GW (G₀W₀@PBE) run on HfSnO4 [Pnc2] finished: calculated smallest valence-to-conduction band gap at the same k-point = 4.265 eV
rSCAN run on Ta2NbCo9 [P-3m1] finished: DOS near E_F (about ±0.4 eV) = 0.891 states/eV per atom
HSE06@PBE run on wurtzite BP finished: calculated smallest valence-to-conduction band gap at the same k-point = 3.598 eV; vs measured: BP (F-43m): smallest direct gap = 4.25 eV (film, photo- and electroreflectance)
DFT-PBE run on hexagonal close-packed Tl, under biaxial strain of -1% in the (0001) plane finished: DOS near E_F (about ±0.2 eV) = 0.445 states/eV per atom, ⟨v_F⟩ = 10.77 10⁵ m/s, direction-averaged in-plane stress σ_ip (positive for tension) = -0.483 GPa